Calculated properties

* C40 niobium disilicide (P6222, No. 180), (0001) surface: r2SCAN electron work function 4.0 eV; vs experiment: NbSi2 (P6222): work function = 4.18 eV (298 K)
* rhombohedral intermetallic Hf2ZrFe9 (R-3m, No. 166), (11-26) surface: r2SCAN electron work function 4.0 eV
* L12 TaRh3 (Pm-3m, No. 221), (110) surface: r2SCAN electron work function 4.3 eV
* hexagonal Ti5Si3C (P63/mcm, No. 193), (11-20) surface: PBEsol electron work function 4.6 eV
* tetragonal intermetallic ErZn12 (I4/mmm, No. 139), (001) surface: r2SCAN electron work function 4.3 eV
* GdHfRh2 (P4/mmm), (212) surface: r2SCAN electron work function 3.4 eV
* tetragonal scandium iridium silicide (Sc3Ir5Si2) (P4/mbm, No. 127), (311) surface: r2SCAN electron work function 4.3 eV
* trigonal scandium magnesium boride (ScMgB) (P-3m1, No. 164), (0001) surface: r2SCAN electron work function 4.0 eV
* monoclinic intermetallic Cr3Ni7 (C2/m, No. 12), (20-1) surface: r2SCAN electron work function 4.3 eV
* monoclinic intermetallic Mn24Ni5 (C2, No. 5), (001) surface: r2SCAN electron work function 3.6 eV
* ScMn6Sn6 (P6/mmm), (10-11) surface: RPBE electron work function 4.2 eV
* monoclinic lanthanum iridium germanide (La2IrGe) (P21/m, No. 11), (10-1) surface: r2SCAN electron work function 2.5 eV
* tetragonal intermetallic ScAu4 (I4/m, No. 87), (301) surface: r2SCAN electron work function 4.3 eV
* Ti4MoTe4 (I4/m), (130) surface: PBEsol electron work function 3.7 eV
* rhombohedral calcium gallium antimonide (CaGa2Sb2) (R-3m, No. 166), (10-11) surface: r2SCAN electron work function 3.8 eV
* tetragonal lanthanum copper antimonide (LaCuSb2) (P4/nmm, No. 129), (112) surface: r2SCAN+rVV10 electron work function 4.2 eV
* Ni3Bi2S2 (C2/m), (001) surface, no spin: r2SCAN electron work function 4.5 eV
* monoclinic intermetallic K3Bi2 (C2/c, No. 15), (10-1) surface: r2SCAN+rVV10 electron work function 3.5 eV
* D8₈ Mn5Si3, (10-12) surface: r2SCAN electron work function 4.4 eV
* orthorhombic intermetallic La2Au (Pnma, No. 62), (210) surface: r2SCAN electron work function 2.9 eV
* trigonal nickel zinc antimonide (NiZnSb2) (P-3m1, No. 164), (10-10) surface, no spin: r2SCAN electron work function 4.5 eV
* tetragonal AgCu2SbSe4 (I-42m, No. 121), (102) surface: r2SCAN electron work function 5.4 eV
* monoclinic zirconium zinc oxide (Zr4Zn2O) (C2/m, No. 12), (100) surface: r2SCAN electron work function 3.9 eV
* orthorhombic intermetallic SrMg4Ag (Pmma, No. 51), (001) surface: r2SCAN electron work function 2.7 eV
* tetragonal gadolinium copper antimonide (GdCuSb2) (P4/nmm, No. 129), (101) surface: r2SCAN electron work function 4.5 eV
* monoclinic thorium tin nitride (Th3Sn2N2) (C2/m, No. 12), (001) surface: r2SCAN+rVV10 electron work function 4.2 eV
* cubic intermetallic MgZr3 (Pm-3m, No. 221), (221) surface: r2SCAN electron work function 3.6 eV
* hexagonal intermetallic Hf2RuAl3 (P63/mmc, No. 194), (21-30) surface: r2SCAN electron work function 4.0 eV
* C16 Zr2Ni, (312) surface, no spin: r2SCAN+rVV10 electron work function 3.8 eV
* cubic lanthanum hexaboride (Pm-3m, No. 221), (211) surface: r2SCAN electron work function 4.0 eV; vs experiment: work function = 3.05 eV (single crystal, (211) face, 300 K, field-emission retarding potential)
* cubic zirconium rhodium boride (ZrRh3B) (Pm-3m, No. 221), (210) surface: r2SCAN+rVV10 electron work function 4.1 eV
* AgAu8 (I4/mmm), (100) surface: r2SCAN electron work function 4.8 eV